{"compound": "CsRbPdIBr5", "space_group": "No. 44", "method": "HSE06@PBE", "theoretical lowest direct bandgap [eV]": 1.205}
{"compound": "BN", "space_group": "No. 42", "system": "uniaxial [100] strain of +2.4%", "method": "HSE", "theoretical lowest direct bandgap [eV]": 5.846, "measured": "BN (hexagonal (h-BN), P63/mmc): smallest direct gap = 6.4 eV (film, 300 K, photocurrent spectroscopy)"}
{"compound": "BeBrCl", "space_group": "Ima2", "system": "-2% uniaxial strain along [001]", "method": "HSE06@PBE", "theoretical lowest direct bandgap [eV]": 7.061}
{"compound": "wurtzite InP", "method": "HSE", "theoretical lowest direct bandgap [eV]": 1.303, "measured": "InP (P63mc): band gap = 1.42 eV (nanostructure, 300 K, photoluminescence)"}
{"compound": "Mg2ScGa3O8", "space_group": "R-3m", "method": "GGA-PBEsol", "theoretical lowest direct bandgap [eV]": 3.263}
{"compound": "LiCuIBr", "space_group": "P3m1", "method": "PBE+U+SOC", "theoretical lowest direct bandgap [eV]": 2.300}
{"compound": "antifluorite Mg2Pb", "system": "keeping the Mg2Sn lattice", "method": "r²SCAN", "theoretical lowest direct bandgap [eV]": 0.829}
{"compound": "TiSiC2", "space_group": "No. 186", "method": "HSEsol", "theoretical lowest direct bandgap [eV]": 1.678}
{"compound": "ordered PbS0.2Te0.8", "space_group": "No. 139", "system": "pressure: 1.5 GPa", "method": "SCAN", "theoretical lowest direct bandgap [eV]": 0.530}
{"compound": "HgFI", "space_group": "No. 115", "method": "PBE+D3(BJ)", "theoretical lowest direct bandgap [eV]": 0.602}
{"compound": "rock-salt SrTe", "system": "uniaxial [001] strain of -1.2%", "method": "HSE", "theoretical lowest direct bandgap [eV]": 3.103, "measured": "unstrained SrTe (Fm-3m): smallest direct gap = 3.6 eV (optical spectroscopy)"}
{"compound": "ordered Hf0.5Zr0.5S2", "space_group": "No. 7", "method": "GGA-PBEsol", "theoretical lowest direct bandgap [eV]": 1.225}
{"compound": "Cu2InScO4", "space_group": "No. 10", "method": "LDA", "theoretical lowest direct bandgap [eV]": 1.583}
{"compound": "La2ScTaO7", "space_group": "No. 65", "method": "GGA-PBE", "theoretical lowest direct bandgap [eV]": 2.847}
{"compound": "CaBr2", "space_group": "No. 164", "method": "GW (G₀W₀@LDA)", "theoretical lowest direct bandgap [eV]": 6.723}
{"compound": "NaTlO2", "space_group": "R-3m", "method": "GGA-PBEsol", "theoretical lowest direct bandgap [eV]": 0.643}
{"compound": "Al3PAs2", "space_group": "I-4m2", "method": "HSE06@PBE", "theoretical lowest direct bandgap [eV]": 2.521}
{"compound": "BC2P", "space_group": "No. 17", "method": "GGA-PBE", "theoretical lowest direct bandgap [eV]": 0.777}
{"compound": "ordered CuGa0.5Al0.5O2", "space_group": "No. 164", "system": "(0001) biaxial strain, ε = +1.2%", "method": "HSE", "theoretical lowest direct bandgap [eV]": 4.276}
{"compound": "SnSiO4", "space_group": "P21", "method": "GGA-PBE", "theoretical lowest direct bandgap [eV]": 2.556}
{"compound": "hexagonal GeSb4Te7", "method": "PBE0@PBE", "remark": "doubtful: the step to a band edge, which was taken from another method's bands, may not hold here", "theoretical lowest direct bandgap [eV]": 0.725}
{"compound": "alpha-Ga2O3", "space_group": "No. 167", "method": "HSE", "theoretical lowest direct bandgap [eV]": 4.783, "measured": "smallest direct gap = 5.32 eV (corundum)"}
{"compound": "Ga2AsCl", "space_group": "Pmn21", "system": "-1% biaxial strain in the (001) plane", "method": "HSE06@PBE", "theoretical lowest direct bandgap [eV]": 1.812}
{"compound": "ordered CdS0.25Se0.5Te0.25", "space_group": "No. 156", "method": "PBE+D3(BJ)", "remark": "doubtful: the gap is so narrow that the bands may be crossed or inverted", "theoretical lowest direct bandgap [eV]": 0.016}